Q: What does GAM give for CaLi₄P₂ (R-3m)?
A: The reciprocal of the direction-averaged inverse hole effective mass is 0.439 m_0.

Task: estimate the PET-OMat-S (machine-learned potential) result for B₂Al₂NP₃ (C2).
Answer: average volume per atom 13.4 Å3/atom

Q: What does r2SCAN+D3(BJ) give for SnTiSe₄ (C2/m) (-1.2% biaxial strain in the (100) plane) (remark: without LO-TO splitting)?
A: The highest Γ-point phonon frequency is 278 cm-1.

Q: What does r²SCAN give for AlGaCu₂Te₂Se₂ (C2)?
A: The average volume per atom is 24.5 Å3/atom.

Task: estimate the GGA-PBEsol result for SnLa₃O₂ (Fmmm).
Answer: electronic density of states near the Fermi level (within about 0.4 eV) 0.450 states/eV per atom

Q: What does r²SCAN give for antiperovskite Mn₄N (at 3 GPa)?
A: The average volume per atom is 12.3 Å3/atom.
Measurements on Mn4N (Pm-3m) at ambient pressure find a volume of 11.57 Å³/atom (diffraction).

Task: estimate the rVV10 result for SnSb₂Te₄ (R-3m) (remark: doubtful: the gap is so narrow that the bands may be crossed or inverted).
Answer: calculated energy band gap 0.09 eV

Task: estimate the GGA-PBEsol result for Cs₂H₆GeO₆ (R-3).
Answer: lowest zone-centre optic mode frequency (negative when imaginary) 56.19 cm-1, average high-frequency dielectric constant 2.868, isotropically averaged refractive index n(λ → ∞) 1.694 and signed birefringence (n_ε − n_ω) 0.023

Task: estimate the r²SCAN result for AlAgPd₂ (P4/mmm).
Answer: bulk modulus 148 GPa

Q: What does HSE give for Mo₂NbHfC₄ (Cmmm)?
A: The calculated energy band gap is 0.00 eV.

Q: What does PET-OMat-S (machine-learned potential) give for Ga₃La₂Mg (P4/mmm)?
A: The bulk modulus is 50 GPa.

Task: estimate the Stillinger-Weber (force field) result for Zn2SeTe (P3m1) (at 2 GPa).
Answer: average volume per atom 24.9 Å3/atom

Task: estimate the r²SCAN result for Sr2PbO4 (P21/m) (remark: doubtful).
Answer: reciprocal of the direction-averaged inverse hole effective mass 3.144 m_0

Q: What does HSE give for In₃Hg₂Cu₃Te₈ (P-4)?
A: The average volume per atom is 31.7 Å3/atom.

Q: What does PET-MAD-S 1.6 (machine-learned potential) give for Al7P2As3Sb2 (R3m)?
A: The lowest zone-centre optic mode frequency (negative when imaginary) is 37.09 cm-1.

Task: estimate the HSE result for Ga₂CaSe₄ (P-42m) (remark: without LO-TO splitting).
Answer: highest Γ-point phonon frequency 282 cm-1

Task: estimate the rev-vdW-DF2 result for In2Ga2AsSb3 (Pmm2) (-2% biaxial strain in the (100) plane).
Answer: average volume per atom 30.9 Å3/atom

Task: estimate the r²SCAN result for LiCdAlS3 (Cm).
Answer: CBM effective mass 0.30 m_0

Task: estimate the PET-OMat-S (machine-learned potential) result for ordered Hf₀.₅Ti₀.₅Sn₂ (I422).
Answer: highest zone-center phonon frequency of the computed cell 234.7 cm-1

Q: What does HSE give for ZrLaGe (P4/nmm)?
A: The lowest zone-centre optic mode frequency (negative when imaginary) is 77.78 cm-1.

Task: estimate the r2SCAN+SOC result for InAl2NSb2 (Cm).
Answer: formation energy from the elements -0.29 eV per atom

Q: What does GGA-PBEsol give for Ga₃La₂Ca (P4/mmm)?
A: The formation energy from the elements is -0.52 eV per atom.

Q: What does GGA-PBEsol give for Ga₃AsN₂ (I-4m2)?
A: The electronic density of states near the Fermi level (within about 0.2 eV) is 0.104 states/eV per atom.

Q: What does HSE give for AgRbH₂I₄ (I222)?
A: The average volume per atom is 36.4 Å3/atom.